Computed values

With DFT-PBEsol, we obtain for the lithium gold rhenium oxide LiAuRe$_2$O$_8$ (space group I-4) an enthalpy of formation of -1.4 eV per atom.
With WC, we obtain for a free-standing 2D crystal of BiSbSeTe$_2$ an enthalpy of formation of -0.2 eV per atom.
With r2SCAN+D3(BJ), we obtain for ordered GaSe$_{0.75}$S$_{0.25}$ (space group P3m1) (remark: doubtful: it includes the strain energy of another functional's geometry) an enthalpy of formation of -0.7 eV per atom.
With SCAN, we obtain for B2 RuZr an enthalpy of formation of -0.8 eV per atom. In the lab, it shows a formation enthalpy of -137 kJ/mol (calorimetry).
With r2SCAN+SOC, we obtain for ordered Sn$_{0.5}$Ge$_{0.5}$ (space group P6$_3$mc) an enthalpy of formation of 0.0 eV per atom.
Calculations on Al$_4$N$_3$P (space group Amm2) with PET-OMat-S (machine-learned potential) yield an enthalpy of formation of -1.0 eV per atom.
Calculations on ordered PtGe$_{0.5}$Si$_{0.5}$ (space group P4mm) with PET-OMat-S (machine-learned potential) yield an enthalpy of formation of -0.5 eV per atom.
With DFT-PBE, we obtain for Sc2Co3Ga10 (space group P4/mbm) an enthalpy of formation of -0.4 eV per atom.
With DFT-PBEsol, we obtain for cobalt aluminate (CoAl$_2$O$_4$) (space group Fd-3m) an enthalpy of formation of -2.4 eV per atom. When CoAl2O4 (Fd-3m) is measured, the formation enthalpy is -1946.8 kJ/mol (cubic, 298 K).
Calculations on ordered W$_{0.25}$Mo$_{0.75}$Se$_3$ (space group Pm) with rVV10 yield an enthalpy of formation of -0.1 eV per atom.
With MACE-MPA-0 (machine-learned potential), we obtain for ordered Mg$_{0.375}$Zn$_{0.625}$O (space group Pm) an enthalpy of formation of -2.0 eV per atom.
With RPBE, we obtain for CdMg2Se3 (space group P-3m1) an enthalpy of formation of -1.0 eV per atom.